Relaxed structures from a DFT study of K on Si's site in HfSiO4 (I41/amd)

They can include metastable forms and reference structures, such as a clean host or a free molecule. Learned potentials proposed many of the starting structures, and made any amorphous part.

A periodic cell (Hf16KO64Si15, charge +3), relaxed in r2SCAN with forces of up to 0.54 eV/Å left:
96
Lattice="6.5812 -6.5812 5.9708 6.5812 6.5812 5.9708 -6.5812 -6.5812 5.9708" pbc="T T T"
K 0.96 0.82 2.354
O 1.195 -1.666 2.609
O -1.188 -1.599 2.567
Hf 3.647 1.677 3.587
Si -0.024 -1.646 3.717
O 3.274 -2.837 4.114
O 3.304 -0.39 4.09
O -0.029 -0.346 4.702
O -0.03 -2.84 4.796
Hf 0.022 -4.937 5.181
Si 3.271 -1.609 5.192
O 4.507 -4.955 5.567
O -2.077 -4.889 5.589
O 2.087 -4.926 5.596
O 4.491 1.66 5.567
O -4.58 -4.984 5.692
O 1.954 1.286 5.876
O 2.047 -1.591 6.273
O 4.493 -1.647 6.271
Si -3.274 -4.93 6.657
Si 3.31 -4.915 6.684
Hf 6.549 -1.657 6.723
Hf -0.013 -1.645 6.727
Si 3.392 1.626 6.74
Hf 6.564 4.676 6.686
O 0.056 -6.14 7.066
O 6.458 -3.913 7.093
O 0.06 -3.698 7.108
O 6.572 0.367 7.112
O 6.563 2.749 7.087
O -3.195 -6.141 7.762
O 3.302 -6.136 7.769
O 5.475 -4.81 7.776
O -3.323 -3.754 7.796
O 3.178 -3.697 7.761
O 3.353 0.426 7.802
O 3.32 2.868 7.752
Si 0.152 -4.934 8.132
Hf -3.239 -8.276 8.191
Hf 3.276 -8.203 8.18
Hf 3.265 -1.659 8.202
Si 6.575 1.557 8.207
O -1.196 -8.229 8.598
O 1.226 -8.21 8.589
O 7.776 -1.755 8.612
O 5.348 -1.683 8.587
O -1.21 -1.609 8.636
O 1.202 -1.553 8.641
O 5.379 -4.629 9.193
O 1.29 -4.975 9.271
O -1.027 -4.948 9.25
O 5.359 1.633 9.262
O 7.792 1.632 9.263
Si 0.02 -8.216 9.673
Hf 3.263 -4.913 9.669
Si 6.55 -1.689 9.689
Si -0.005 -1.599 9.735
Hf 3.309 1.644 9.684
Hf 9.846 1.646 9.691
O 3.276 -9.444 10.085
O 3.316 -7.003 10.098
O 3.233 -2.846 10.108
O 10.032 -2.845 10.06
O 3.292 -0.406 10.12
O 9.843 -0.426 10.084
O 8.342 -4.715 10.48
O 6.575 -0.436 10.734
O 0.03 -9.431 10.769
O -0.006 -7.017 10.764
O 0.017 -2.886 10.754
O 6.491 -2.861 10.815
O -0.018 -0.424 10.919
Hf -0.036 -11.452 11.034
Si 3.279 -8.229 11.178
Hf 0.071 -4.998 11.16
Si 3.269 -1.63 11.188
Si 9.9 -1.648 11.157
Hf 6.433 -4.907 11.332
O 4.442 -4.917 11.539
O 2.052 -4.944 11.599
O 8.669 -1.697 12.225
O 2.054 -8.253 12.259
O 4.496 -8.242 12.27
O 4.489 -1.652 12.27
O 2.049 -1.611 12.285
O 11.107 -1.637 12.256
Hf 6.585 -1.625 12.642
Si 3.258 -4.944 12.673
O 6.441 -6.151 13.1
O 6.581 -3.72 13.099
O 3.284 -6.156 13.741
O 3.286 -3.728 13.74
Hf 3.288 -8.203 14.166
Si 6.564 -4.94 14.164
O 7.794 -4.96 15.221
O 5.356 -4.902 15.237

A periodic cell (Hf16KO64Si15, charge -1), relaxed in r2SCAN with forces of up to 0.32 eV/Å left:
96
Lattice="6.5812 -6.5812 5.9708 6.5812 6.5812 5.9708 -6.5812 -6.5812 5.9708" pbc="T T T"
O -1.258 -1.678 2.655
O 1.181 -1.583 2.662
Si -0.051 -1.657 3.733
Hf 3.619 1.694 3.705
O 3.259 -2.817 4.135
O 3.296 -0.382 4.135
O -0.031 -2.861 4.817
O -0.012 -0.414 4.805
Hf -0.061 -4.934 5.241
Si 3.282 -1.611 5.216
O 2.021 1.658 5.466
O -4.477 -5.037 5.557
O -2.127 -4.887 5.633
O 4.49 -4.822 5.628
O 4.495 1.675 5.642
O 2.063 -4.944 5.671
O 2.059 -1.629 6.278
O 4.5 -1.624 6.298
Si 3.187 1.655 6.645
Hf 6.53 4.995 6.629
Si 3.312 -4.918 6.734
Hf -0.016 -1.647 6.705
Hf 6.586 -1.608 6.714
Si -3.361 -4.774 6.767
O 6.371 -6.254 6.862
O 0.01 -6.148 7.134
O 0.051 -3.726 7.137
O 7.069 -3.64 7.112
O 6.559 0.45 7.145
O 6.588 2.868 7.135
O 3.212 0.432 7.725
O 3.178 2.865 7.74
O 3.344 -6.155 7.78
O -3.358 -6.064 7.84
O 3.323 -3.704 7.811
O -2.605 -3.756 7.895
Hf -3.32 -8.211 8.209
Hf 3.272 -8.216 8.198
Si 0.124 -4.941 8.212
Hf 3.282 -1.647 8.196
Si 6.549 1.67 8.224
O -1.248 -8.191 8.638
O 1.186 -8.22 8.636
O 1.215 -1.718 8.568
O 5.357 -1.693 8.609
O -1.232 -1.624 8.579
K 7.454 -5.568 8.735
O 7.771 -1.5 8.654
O 1.319 -4.928 9.282
O 5.312 1.665 9.272
O 7.742 1.655 9.336
O -1.035 -5.061 9.37
O 5.368 -4.825 9.598
Si -0.008 -1.697 9.632
Si -0.03 -8.24 9.725
Hf 3.428 -4.91 9.738
Si 6.555 -1.637 9.711
Hf 3.244 1.647 9.704
Hf 9.842 1.648 9.757
O 3.238 -9.423 10.106
O 3.31 -6.987 10.092
O 9.793 -2.869 10.09
O 3.306 -0.436 10.069
O 9.876 -0.435 10.139
O 3.269 -2.848 10.15
O 0.047 -0.464 10.644
O -0.038 -2.899 10.727
O -0.066 -9.45 10.802
O 0.002 -7.018 10.805
O 6.639 -2.84 10.815
O 6.483 -0.422 10.798
Si 3.279 -8.187 11.168
Hf 0.065 -4.943 11.236
Si 9.823 -1.653 11.188
Si 3.274 -1.615 11.194
Hf 0.01 -11.614 11.262
Hf 6.37 -4.887 11.324
O 2.046 -4.948 11.652
O 4.433 -4.946 11.805
O 4.493 -8.216 12.244
O 2.068 -8.107 12.244
O 11.04 -1.737 12.247
O 2.062 -1.606 12.276
O 4.48 -1.626 12.296
O 8.616 -1.61 12.276
Hf 6.56 -1.626 12.71
Si 3.178 -4.953 12.797
O 6.567 -6.153 13.134
O 6.515 -3.701 13.159
O 1.908 -10.285 13.566
O 3.205 -6.172 13.849
O 3.182 -3.706 13.828
Hf 3.238 -8.305 14.146
Si 6.534 -4.942 14.226
O 5.306 -4.955 15.268
O 7.771 -4.928 15.255

A periodic cell (Hf16KO64Si15, charge +1), relaxed in r2SCAN with forces of up to 0.21 eV/Å left:
96
Lattice="6.5812 -6.5812 5.9708 6.5812 6.5812 5.9708 -6.5812 -6.5812 5.9708" pbc="T T T"
K 0.758 0.49 1.746
O 1.229 -1.789 2.643
O -1.154 -1.617 2.577
Si 0.012 -1.694 3.732
Hf 3.262 1.674 3.806
O 3.313 -2.877 4.143
O 3.292 -0.449 4.138
O -0.002 -0.424 4.729
O -0.025 -2.881 4.82
Hf 0.028 -4.944 5.244
Si 3.284 -1.654 5.227
O 4.519 -4.959 5.565
O -2.079 -4.917 5.629
O 2.099 -4.935 5.618
O -4.559 -4.93 5.689
O 4.563 1.631 5.672
O 2.129 1.659 5.772
O 4.503 -1.673 6.306
O 2.06 -1.62 6.3
Si -3.272 -4.907 6.726
Si 3.324 -4.905 6.704
Hf 6.564 -1.67 6.745
Hf -0.006 -1.62 6.727
Hf 6.562 4.601 6.689
Si 3.374 1.649 6.776
O 0 -6.137 7.11
O 6.439 -3.866 7.083
O 6.586 0.339 7.142
O 6.587 2.712 7.108
O 0.001 -3.695 7.151
O -3.3 -6.155 7.783
O 3.321 -6.127 7.793
O 5.432 -4.724 7.803
O -3.252 -3.701 7.801
O 3.142 -3.686 7.776
O 3.363 0.431 7.847
O 3.392 2.88 7.837
Hf -3.233 -8.255 8.222
Hf 3.29 -8.204 8.216
Si -0.015 -4.929 8.202
Hf 3.267 -1.641 8.228
Si 6.597 1.524 8.233
O -1.191 -8.23 8.616
O 1.24 -8.202 8.619
O 5.356 -1.68 8.624
O 7.789 -1.684 8.607
O -1.213 -1.573 8.665
O 1.205 -1.557 8.665
O 5.292 -4.572 9.207
O -1.207 -4.965 9.293
O 1.198 -4.969 9.289
O 5.391 1.616 9.303
O 7.821 1.615 9.276
O 7.917 -4.821 9.507
Si 0.025 -8.208 9.682
Hf 3.229 -4.904 9.702
Si 6.581 -1.662 9.697
Si -0.004 -1.587 9.749
Hf 9.869 1.635 9.666
Hf 3.331 1.651 9.717
O 3.309 -9.433 10.122
O 3.31 -7.004 10.105
O 3.213 -2.831 10.123
O 9.922 -2.835 10.133
O 9.861 -0.416 10.105
O 3.283 -0.403 10.151
O 0.029 -9.427 10.765
O 0 -7.033 10.79
O 0 -2.885 10.761
O 6.584 -2.819 10.823
O 6.591 -0.419 10.755
O 0 -0.417 10.933
Hf -0.026 -11.43 10.988
Hf 0.008 -5.017 11.145
Hf 6.726 -4.899 11.091
Si 3.294 -8.215 11.201
Si 3.264 -1.628 11.212
Si 9.885 -1.62 11.197
O 4.538 -4.918 11.509
O 2.083 -4.944 11.605
O 2.061 -8.251 12.265
O 4.51 -8.212 12.283
O 2.036 -1.633 12.297
O 4.489 -1.641 12.281
O 8.684 -1.623 12.291
O 11.119 -1.635 12.27
Si 3.352 -4.942 12.637
Hf 6.59 -1.64 12.658
O 6.606 -6.149 13.047
O 6.621 -3.683 13.086
O 3.328 -6.154 13.73
O 3.335 -3.727 13.732
Si 6.62 -4.929 14.095
Hf 3.295 -8.23 14.183
O 5.399 -4.933 15.191
O 7.817 -4.931 15.216

A periodic cell (Hf16KO64Si15, charge +1, atomic moments summing to 1.7 μB), relaxed in r2SCAN with forces of up to 0.66 eV/Å left:
96
Lattice="6.5812 -6.5812 5.9708 6.5812 6.5812 5.9708 -6.5812 -6.5812 5.9708" pbc="T T T"
K 0.632 0.561 1.748
O 1.221 -1.744 2.63
O -1.156 -1.596 2.586
Si 0.014 -1.679 3.736
Hf 3.231 1.667 3.799
O 3.312 -2.878 4.136
O 3.29 -0.448 4.142
O 0.001 -0.416 4.745
O -0.008 -2.877 4.811
Hf 0.029 -4.943 5.229
Si 3.291 -1.659 5.223
O -4.501 -4.989 5.616
O -2.061 -4.934 5.639
O 2.107 -4.946 5.611
O 4.559 -4.94 5.659
O 4.546 1.634 5.667
O 2.127 1.645 5.792
O 4.513 -1.697 6.295
O 2.07 -1.623 6.303
Si -3.277 -4.921 6.715
Si 3.303 -4.92 6.719
Hf 6.598 -1.704 6.689
Hf 0.004 -1.62 6.735
Hf 6.564 4.616 6.683
O 6.797 -3.743 6.849
Si 3.375 1.64 6.787
O 0.001 -6.126 7.091
O 0.002 -3.69 7.147
O 6.581 0.345 7.138
O 6.575 2.722 7.118
O -3.361 -6.156 7.783
O 3.31 -6.138 7.805
O -3.272 -3.707 7.782
O 3.107 -3.706 7.795
O 3.382 0.417 7.846
O 3.395 2.87 7.841
O 5.365 -4.456 8.074
Hf -3.25 -8.249 8.214
Hf 3.293 -8.218 8.202
Si -0.049 -4.925 8.19
Hf 3.284 -1.652 8.216
Si 6.601 1.52 8.233
O -1.203 -8.161 8.57
O 1.242 -8.154 8.578
O 5.373 -1.732 8.602
O 7.814 -1.666 8.612
O -1.203 -1.573 8.662
O 1.216 -1.567 8.675
O -1.24 -4.963 9.276
O 1.152 -4.978 9.295
O 5.271 -4.812 9.33
O 5.399 1.611 9.31
O 7.827 1.616 9.274
O 7.879 -4.819 9.54
Si 0.017 -8.155 9.625
Hf 3.129 -4.947 9.745
Si 6.592 -1.674 9.678
Hf 3.333 1.63 9.719
Hf 9.881 1.631 9.684
Si 0 -1.574 9.755
O 3.317 -9.44 10.117
O 3.308 -7.016 10.103
O 3.252 -2.876 10.124
O 9.926 -2.845 10.124
O 3.309 -0.444 10.126
O 9.889 -0.414 10.119
O 0.013 -9.402 10.637
O 6.59 -0.433 10.744
O 0.003 -7.014 10.768
O -0.003 -2.881 10.761
O 6.556 -2.838 10.806
O 0.002 -0.41 10.939
Hf 0.009 -11.373 11.011
Si 3.315 -8.225 11.197
Hf -0.038 -5.013 11.158
Hf 6.736 -4.904 11.174
Si 3.274 -1.656 11.2
Si 9.894 -1.632 11.19
O 2.056 -4.955 11.619
O 4.512 -4.949 11.55
O 2.085 -8.216 12.252
O 4.527 -8.218 12.281
O 2.04 -1.658 12.276
O 11.116 -1.651 12.275
O 4.486 -1.645 12.277
O 8.683 -1.644 12.269
Hf 6.587 -1.628 12.636
Si 3.329 -4.951 12.662
O 6.605 -6.147 13.07
O 6.611 -3.677 13.097
O 3.31 -3.728 13.742
O 3.308 -6.156 13.755
Si 6.608 -4.922 14.117
Hf 3.299 -8.236 14.185
O 5.388 -4.926 15.204
O 7.824 -4.928 15.207

A periodic cell (Hf16KO64Si15, charge +2, atomic moments summing to 0.9 μB), relaxed in r2SCAN with forces of up to 0.51 eV/Å left:
96
Lattice="6.5812 -6.5812 5.9708 6.5812 6.5812 5.9708 -6.5812 -6.5812 5.9708" pbc="T T T"
K 0.731 0.458 1.775
O 1.231 -1.799 2.645
O -1.153 -1.614 2.576
Si 0.012 -1.692 3.733
Hf 3.279 1.669 3.788
O 3.316 -2.886 4.143
O 3.294 -0.45 4.138
O -0.005 -0.403 4.711
O -0.029 -2.876 4.824
Hf 0.008 -4.943 5.243
Si 3.29 -1.658 5.224
O 2.082 -4.956 5.608
O 4.531 -4.951 5.601
O -2.104 -4.926 5.627
O -4.595 -4.934 5.709
O 4.558 1.628 5.658
O 2.138 1.639 5.761
O 4.512 -1.678 6.306
O 2.065 -1.626 6.299
Si -3.295 -4.914 6.726
Si 3.288 -4.923 6.69
Hf -0.006 -1.634 6.721
Hf 6.576 -1.61 6.743
Hf 6.557 4.602 6.679
Si 3.379 1.641 6.772
O -0.009 -6.139 7.11
O -0.003 -3.701 7.148
O 6.586 0.361 7.138
O 6.58 2.713 7.102
O 6.499 -3.849 7.172
O -3.324 -6.155 7.791
O 3.352 -6.12 7.805
O 5.47 -4.574 7.824
O -3.267 -3.71 7.807
O 3.16 -3.701 7.767
O 3.37 0.426 7.844
O 3.387 2.87 7.832
Hf -3.235 -8.265 8.223
Hf 3.292 -8.216 8.212
Si -0.026 -4.932 8.195
Hf 3.268 -1.641 8.217
Si 6.596 1.541 8.239
O -1.191 -8.24 8.619
O 1.239 -8.214 8.626
O 5.366 -1.682 8.62
O 7.792 -1.666 8.608
O -1.209 -1.582 8.655
O 1.208 -1.573 8.66
O 5.358 -4.432 9.164
O -1.215 -4.961 9.291
O 1.188 -4.973 9.286
O 5.39 1.619 9.305
O 7.821 1.621 9.273
O 7.885 -4.803 9.535
Si 0.022 -8.22 9.689
Hf 3.186 -4.923 9.697
Si 6.587 -1.657 9.703
Si -0.003 -1.595 9.741
Hf 3.334 1.645 9.713
Hf 9.864 1.631 9.661
O 3.305 -9.439 10.118
O 3.309 -7.007 10.104
O 3.241 -2.848 10.114
O 9.916 -2.843 10.133
O 3.277 -0.413 10.143
O 9.871 -0.417 10.103
O 0.018 -9.432 10.788
O 0.004 -7.03 10.787
O 0 -2.89 10.756
O 6.589 -2.815 10.835
O 6.585 -0.415 10.758
O -0.001 -0.423 10.921
Hf -0.024 -11.447 10.963
Hf -0.004 -5.012 11.142
Si 3.297 -8.223 11.199
Hf 6.739 -4.898 11.167
Si 3.269 -1.637 11.207
Si 9.885 -1.624 11.193
O 4.538 -4.925 11.486
O 2.085 -4.948 11.593
O 2.062 -8.247 12.265
O 4.511 -8.218 12.281
O 2.036 -1.648 12.286
O 4.488 -1.642 12.284
O 8.686 -1.617 12.293
O 11.116 -1.644 12.267
Si 3.357 -4.947 12.628
Hf 6.589 -1.633 12.663
O 6.609 -6.153 13.047
O 6.624 -3.695 13.084
O 3.33 -6.155 13.723
O 3.341 -3.737 13.725
Si 6.618 -4.937 14.099
Hf 3.3 -8.232 14.184
O 5.4 -4.94 15.191
O 7.813 -4.937 15.217

A periodic cell (Hf16KO64Si15, atomic moments summing to 0.9 μB), relaxed in r2SCAN with forces of up to 0.73 eV/Å left:
96
Lattice="6.5812 -6.5812 5.9708 6.5812 6.5812 5.9708 -6.5812 -6.5812 5.9708" pbc="T T T"
K 0.8 0.579 1.704
O 1.217 -1.737 2.635
O -1.167 -1.602 2.592
Si 0.008 -1.675 3.735
Hf 3.244 1.678 3.803
O 3.314 -2.857 4.131
O 3.275 -0.436 4.144
O -0.004 -2.875 4.811
O 0.007 -0.429 4.762
Hf 0.076 -4.938 5.235
Si 3.283 -1.649 5.227
O -4.462 -4.972 5.627
O 4.541 -4.969 5.587
O -2.019 -4.91 5.636
O 2.141 -4.899 5.634
O 4.541 1.643 5.667
O 2.113 1.646 5.785
O 4.504 -1.679 6.293
O 2.066 -1.625 6.311
Si -3.226 -4.905 6.713
Hf 6.591 -1.788 6.689
Hf 0.005 -1.608 6.744
Hf 6.554 4.634 6.698
Si 3.38 -4.922 6.757
O 6.65 -3.758 6.836
Si 3.362 1.643 6.782
O 0.013 -6.119 7.098
O 6.594 0.338 7.135
O 6.58 2.735 7.127
O 0.012 -3.678 7.156
O 3.146 -6.177 7.783
O -3.28 -6.142 7.784
O -3.253 -3.695 7.785
O 3.162 -3.697 7.821
O 3.377 0.423 7.845
O 3.393 2.874 7.836
O 5.253 -5.085 7.926
Hf -3.243 -8.242 8.216
Hf 3.273 -8.207 8.213
Si -0.033 -4.916 8.199
Hf 3.29 -1.655 8.226
Si 6.611 1.513 8.228
O 1.23 -8.165 8.569
O -1.209 -8.137 8.562
O 5.362 -1.719 8.608
O 7.811 -1.691 8.618
O -1.207 -1.558 8.674
O 1.214 -1.549 8.683
O -1.234 -4.949 9.281
O 1.155 -4.948 9.311
O 5.184 -4.881 9.278
O 5.41 1.61 9.306
O 7.837 1.617 9.281
O 7.895 -4.8 9.534
Si 0.009 -8.132 9.618
Si 6.584 -1.68 9.676
Hf 3.345 1.642 9.722
Hf 9.899 1.641 9.705
Hf 3.154 -4.917 9.753
Si 0 -1.558 9.768
O 3.322 -9.432 10.119
O 3.296 -7.007 10.111
O 3.212 -2.848 10.141
O 9.942 -2.838 10.126
O 3.313 -0.421 10.134
O 9.863 -0.419 10.116
O -0.004 -9.383 10.611
O 6.604 -0.434 10.744
O 0.003 -6.997 10.758
O -0.011 -2.865 10.776
O 6.528 -2.843 10.8
O 0.007 -0.399 10.957
Hf 0.018 -11.329 11.054
Hf 6.703 -4.912 11.118
Si 3.31 -8.217 11.2
Hf -0.019 -5.01 11.172
Si 3.264 -1.631 11.208
Si 9.884 -1.629 11.194
O 2.062 -4.936 11.637
O 4.516 -4.924 11.556
O 2.085 -8.224 12.257
O 4.529 -8.211 12.28
O 8.666 -1.679 12.257
O 2.039 -1.624 12.297
O 4.484 -1.64 12.273
O 11.104 -1.626 12.283
Hf 6.582 -1.632 12.634
Si 3.334 -4.938 12.673
O 6.605 -6.137 13.071
O 6.603 -3.674 13.089
O 3.318 -3.712 13.748
O 3.321 -6.151 13.755
Si 6.617 -4.911 14.122
Hf 3.291 -8.225 14.18
O 5.394 -4.918 15.202
O 7.84 -4.911 15.207

A periodic cell (Hf42KO168Si41, atomic moments summing to 0.9 μB), relaxed in r2SCAN:
252
Lattice="-13.1625 0 5.9708 -6.5812 -13.1625 0 3.2906 3.2906 14.927" pbc="T T T"
O -4.5 -8.126 0.318
O -6.357 -10.116 0.74
Si -3.288 -4.939 0.745
O -6.562 -12.782 0.93
O -9.885 -12.699 1.835
O -3.283 -6.144 1.836
O -3.289 -3.716 1.822
Hf -3.272 -1.668 2.232
Si -6.577 -4.877 2.25
K -7.429 -11.224 2.436
O -5.376 -8.194 2.628
O -5.356 -1.609 2.648
O -7.795 -8.332 2.652
O -1.226 -1.561 2.673
O -12.144 -11.517 3.31
O -7.794 -4.905 3.322
O -5.359 -4.902 3.32
Hf -10.218 -11.522 3.626
Si -6.566 -8.235 3.735
Hf -9.873 -4.923 3.734
Hf -3.282 -4.935 3.735
Si -6.572 -1.626 3.733
O -10.002 -9.437 4.096
O -9.854 -7.015 4.129
O -3.302 -7.003 4.146
O -9.855 -2.864 4.138
O -3.281 -2.841 4.137
O -3.359 -0.399 4.137
O -8.363 -11.387 4.643
O -13.181 -9.457 4.799
O -6.519 -9.434 4.83
O -13.163 -7.021 4.812
O -6.599 -6.999 4.79
O -6.565 -2.845 4.81
O -6.589 -0.406 4.811
O 0.01 -0.427 4.852
Si -9.897 -8.24 5.202
Hf -13.161 -4.936 5.244
Hf -6.579 -4.926 5.221
Si -9.858 -1.645 5.216
Si -3.296 -1.623 5.219
Hf -13.275 -11.51 5.26
Hf -6.285 -11.544 5.322
O -17.649 -11.577 5.574
O -11.057 -11.496 5.596
O -11.08 -4.944 5.631
O -8.651 -4.93 5.633
O -4.507 -4.935 5.634
O -2.076 -4.929 5.634
O -15.262 -11.509 5.679
O -8.527 -11.928 5.986
O -8.664 -8.281 6.265
O -15.238 -8.239 6.298
O -11.098 -8.22 6.297
O -4.504 -8.228 6.313
O -11.066 -1.661 6.293
O -8.641 -1.632 6.295
O -4.51 -1.633 6.303
O -2.081 -1.638 6.304
Si -16.514 -11.525 6.732
Hf -13.173 -8.215 6.715
Hf -6.582 -8.23 6.704
Si -9.868 -4.931 6.713
Si -3.291 -4.94 6.712
Hf -6.582 -1.645 6.722
Hf -13.141 -1.547 6.675
Si -9.966 -11.557 6.782
O -13.152 -10.301 7.122
O -13.165 -6.158 7.138
O -6.587 -6.156 7.118
O -13.171 -3.722 7.126
O -6.581 -3.722 7.123
O -6.564 0.442 7.127
O -6.534 -10.305 7.157
O 0.184 0.392 7.205
O -16.527 -10.29 7.782
O -9.889 -10.302 7.779
O -9.864 -6.157 7.782
O -3.29 -6.153 7.793
O -9.867 -3.72 7.797
O -3.298 -3.725 7.793
O -9.897 0.427 7.808
O -3.386 0.41 7.851
Si -13.167 -11.509 8.221
Hf -16.459 -8.231 8.204
Hf -9.883 -8.217 8.195
Hf -3.298 -8.228 8.215
Si -13.164 -4.923 8.204
Si -6.585 -4.941 8.201
Hf -3.291 -1.672 8.215
Hf -9.884 -1.632 8.212
Si 0.048 1.637 8.233
O -14.383 -8.229 8.616
O -11.951 -8.226 8.616
O -7.808 -8.229 8.598
O -5.375 -8.224 8.617
O -5.363 -1.659 8.621
O -11.936 -1.631 8.626
O -7.794 -1.642 8.616
O -1.211 -1.637 8.612
O -14.373 -11.506 9.287
O -11.931 -11.5 9.285
O -14.378 -4.929 9.292
O -11.946 -4.938 9.286
O -7.8 -4.939 9.281
O -5.369 -4.94 9.28
O -1.208 1.618 9.266
O 1.247 1.675 9.319
O -18.496 -11.534 9.546
Hf -16.537 -11.52 9.723
Si -13.167 -8.22 9.697
Si -6.597 -8.23 9.687
Hf -9.876 -4.928 9.694
Hf -3.297 -4.945 9.694
Si 0.005 -1.651 9.697
Si -13.15 -1.611 9.699
Si -6.581 -1.647 9.699
Hf -3.279 1.639 9.728
O -16.449 -9.432 10.113
O -9.872 -9.442 10.1
O -9.88 -7.008 10.099
O -3.318 -7.013 10.114
O -9.866 -2.866 10.118
O -3.287 -2.865 10.111
O -9.847 -0.433 10.133
O -3.276 -0.435 10.128
O -13.153 -9.433 10.78
O -6.611 -9.448 10.764
O -13.171 -7.002 10.773
O -6.599 -7.012 10.768
O -6.584 -2.864 10.778
O -13.161 -2.847 10.767
O -6.558 -0.434 10.779
O 0.005 -0.432 10.775
Hf -13.133 -11.514 11.173
Si -16.456 -8.223 11.193
Si -9.88 -8.222 11.177
Si -3.328 -8.238 11.187
Hf -13.162 -4.924 11.184
Hf -6.59 -4.934 11.186
Si -9.858 -1.651 11.2
Si -3.281 -1.654 11.197
Hf 0.024 1.64 11.19
O -15.124 -11.52 11.645
O -11.09 -4.933 11.601
O -8.657 -4.937 11.601
O -4.516 -4.914 11.593
O -2.083 -4.919 11.597
O -4.478 1.649 11.6
O -2.054 1.651 11.601
O -17.51 -11.503 11.746
O -4.551 -8.261 12.247
O -15.239 -8.224 12.269
O -11.096 -8.22 12.261
O -8.668 -8.221 12.258
O -11.07 -1.653 12.287
O -8.641 -1.655 12.281
O -4.496 -1.651 12.276
O -2.067 -1.651 12.279
Hf -13.178 -8.224 12.678
Hf -6.59 -8.225 12.66
Si -9.874 -4.935 12.677
Si -3.301 -4.927 12.673
Hf -13.15 -1.652 12.687
Hf -6.574 -1.64 12.685
Hf 0.013 -1.646 12.682
Si -3.267 1.655 12.682
Si -9.695 1.644 12.763
O -13.119 -10.293 13.103
O -6.572 -10.298 13.091
O -13.167 -6.151 13.091
O -6.593 -6.154 13.094
O -13.165 -3.719 13.09
O -6.577 -3.719 13.097
O -6.531 0.425 13.104
O 0.002 0.43 13.098
O -3.34 -6.191 13.686
O -16.347 -10.296 13.815
O -9.861 -10.29 13.756
O -9.878 -6.152 13.756
O -9.865 -3.727 13.765
O -3.294 -3.711 13.762
O -9.769 0.418 13.816
O -3.27 0.439 13.759
Hf -9.916 -8.219 14.148
Hf -3.281 -8.354 14.186
Si -13.171 -4.936 14.17
Si -6.583 -4.936 14.173
Hf -9.862 -1.656 14.191
Hf -3.283 -1.613 14.171
Si -6.542 1.648 14.174
Si 0.008 1.649 14.174
O -14.398 -8.214 14.581
O -11.971 -8.214 14.584
O -7.854 -8.235 14.583
O -5.397 -8.204 14.595
O -11.931 -1.687 14.607
O -7.782 -1.659 14.595
O -5.348 -1.641 14.594
O -1.218 -1.64 14.597
O -14.389 -4.93 15.248
O -11.957 -4.932 15.252
O -7.801 -4.946 15.257
O -5.374 -4.923 15.265
O -7.756 1.642 15.255
O -5.333 1.646 15.259
O 1.211 1.643 15.261
O -1.211 1.67 15.255
Si -6.633 -8.227 15.625
Hf -3.279 -4.813 15.649
Si -13.193 -8.22 15.664
Hf -9.89 -4.929 15.66
Si -6.566 -1.639 15.668
Hf -9.836 1.631 15.684
Hf -3.281 1.664 15.671
O -16.471 -9.454 16.087
O -9.951 -9.433 16.074
O -9.95 -7 16.077
O -9.861 -2.88 16.085
O -3.301 -2.796 16.095
O -9.867 -0.456 16.089
O -3.279 -0.385 16.088
O -13.185 -9.443 16.732
O -13.198 -7.002 16.739
O -6.63 -7.029 16.749
O -13.179 -2.864 16.749
O -6.564 -2.858 16.749
O -6.564 -0.43 16.751
Si -10.052 -8.218 17.131
Hf -13.174 -4.934 17.16
Hf -6.609 -4.9 17.156
Si -9.866 -1.667 17.17
Hf -6.562 1.648 17.151
O -8.637 1.576 17.537
O -11.104 -4.938 17.576
O -8.677 -4.938 17.562
O -11.079 1.573 17.552
O -4.495 1.655 17.581
O -15.261 -8.248 18.21
O -11.211 -8.218 18.249
O -11.086 -1.671 18.242
O -8.644 -1.672 18.24
Si -9.855 1.554 18.611
Hf -13.241 -8.229 18.659
Si -9.888 -4.94 18.655
O -6.577 2.85 19.048
O -13.193 -6.145 19.074
O -13.146 -3.713 19.053
O -9.857 2.801 19.608
O -9.856 0.372 19.708
Si -13.163 -4.919 20.143
O -11.951 -1.655 20.56
